* RhScSi3(1 0 0) (space group Cmmm, no. 65), d_slab = 3.9 Å: HSE12s density of states within about 0.2 eV of the Fermi level 0.470 states/eV per atom
* Sc2SnN (space group P63/mmc): optB88-vdW theoretical band gap 0.00 eV
* NiY2F8(1 1 0) (space group C2/m, no. 12), d_slab = 5.5 Å: HSE03 largest spin moment on one atom 1.787 μB
* ordered Zr0.75Ti0.25Se2 (space group R-3m, no. 166): rev-vdW-DF2 elastic constant C33 36.01 GPa, elastic constant C44 3.24 GPa, Poisson's ratio (Hill average) 0.301
* Cr3Si-type AlMo3, Ge_Mo center, 1/24 substitution: optB88-vdW density of states within about 0.4 eV of the Fermi level 0.530 states/eV per atom
* CrSi4P4 (space group P1, no. 1), Se_P center (site 1 of 4), 1/16 substitution: PBEsol lattice constant a 4.943 Å, lattice constant b 5.599 Å, lattice constant c 6.168 Å, mean distance from the doped site to its 4 nearest neighbours 2.424 Å, change in volume per atom 0.258 %
* CuYSe2(11-20) (space group P3m1, no. 156), d_slab = 6.1 Å: N12-SX theoretical smallest direct gap 2.207 eV
* Al2CdZnCu4Te8 (space group Amm2, no. 38): PET-OMat-S (machine-learned potential) energy of formation -0.30 eV/atom
* NiLiNaO2 (space group P3m1, no. 156): LDA density of states within about 0.4 eV of the Fermi level 0.458 states/eV per atom, spin polarisation near the Fermi level -77.65 %, largest spin moment on one atom 1.448 μB
* Ga2CuAsSe2(0 1 0) (space group Cmc21, no. 36), d_slab = 10.3 Å: HSE06 surface energy 0.28 J/m2
* ZrSSe (space group P2/m, no. 10), 2D sheet, 1L: HSE06+D3 cleavage energy 0.24 J/m2
* Pd3MnCa2As4 (space group P-4m2, no. 115), Cd_Ca center, 1/8 substitution: r²SCAN substitution energy 3.17 eV
* MoTi3C4(11-20) (space group R-3m, no. 166), d_slab = 6.1 Å: PBEsol theoretical band gap 0.00 eV
* Au7AgGa2Sb2 (space group I4/mmm), neutral Au vacancy (12-fold site), 24-atom cell: HSE12s density of states within about 0.4 eV of the Fermi level 0.376 states/eV per atom
* GdFe2B2 (space group I4/mmm), (100) surface, 5.4 Å film: PBEsol+SOC net moment 1.88 μB/atom
* Al2SiTe (space group I-42d, no. 122): PBEsol volume 26.2 Å³/atom
* monoclinic caustic soda (space group P21/m, no. 11), V_O (q = 0) center, simulation box of 24 atoms: PBEsol0 theoretical widest gap near the Fermi level 5.507 eV, theoretical gap between filled and empty levels 5.507 eV
* LaAuO3 (space group P21/m), (100) surface, 3.8 Å film: HSE06 electron affinity 1.72 eV
* TaZr2HfS8 (space group C2/m, no. 12), Bi_S center (site 3 of 4), 1/16 substitution: HSE06+D3(BJ) density of states within about 0.4 eV of the Fermi level 0.266 states/eV per atom
* Pd4CaP2(0 0 1) (space group P42/mnm, no. 136), d_slab = 5.5 Å: HISS (remark: doubtful: it includes the strain energy of another functional's geometry) surface energy 1.19 J/m2
* HfPt2Cu, (100) film, about 8 Å thick ({110} on the underlying tetragonal axes): MS-B86bl theoretical band gap 0.00 eV
* Al6Cu2Ni3Co (space group Amm2, no. 38), Cu_Ni (q = 0) center (site 1 of 3), 24-atom supercell, elemental reference states: PBEsol defect formation energy 0.84 eV
* CoIr2Mo (space group Amm2, no. 38): r²SCAN lattice constant a 4.305 Å, lattice constant b 5.431 Å, lattice constant c 9.353 Å
* RbAg3CdC6N6 (space group P312): PBEsol lattice constant a 7.066 Å, lattice constant c 8.189 Å
* Zr2HfSiC4(11-20) (space group P3m1, no. 156), d_slab = 8.6 Å: PET-OMat-S (machine-learned potential) surface energy 1.24 J/m2
* Cu2ZnGaTe4 (space group I-42m), Fe substituting for Zn, 1 in 4: r2SCAN+rVV10 substitution energy 1.08 eV
* PbSbO2I(0 1 0) (space group P21/m, no. 11), d_slab = 10.6 Å: HSE06 theoretical band gap 3.17 eV; vs expt.: bulk PbSbO2I (alloy, I4/mmm): band gap 2.48 eV (UV/Vis diffuse reflectance)
* lutetium sesquitelluride(11-20) (space group R-3, no. 148), d_slab = 14.6 Å: PBEsol surface energy 0.61 J/m2
* CoLa4Cl5 (space group C2/m, no. 12): HSE06 volume 32.5 Å³/atom
* AlNiLaMg, (110) thin film, ≈8-Å-thick layer with the outermost Al substituted by In, indices in the ordered crystal's lattice basis: HSE06 theoretical band gap 0.00 eV
* Pt4LuY3Li4Ge4 (space group P-43m, no. 215): vdW-DF2 theoretical band gap 0.38 eV
* CaRh4P3 (space group P4/mmm), Fe substituting for Rh, 1 in 16: MACE-MPA-0 (machine-learned potential) substitution energy 0.58 eV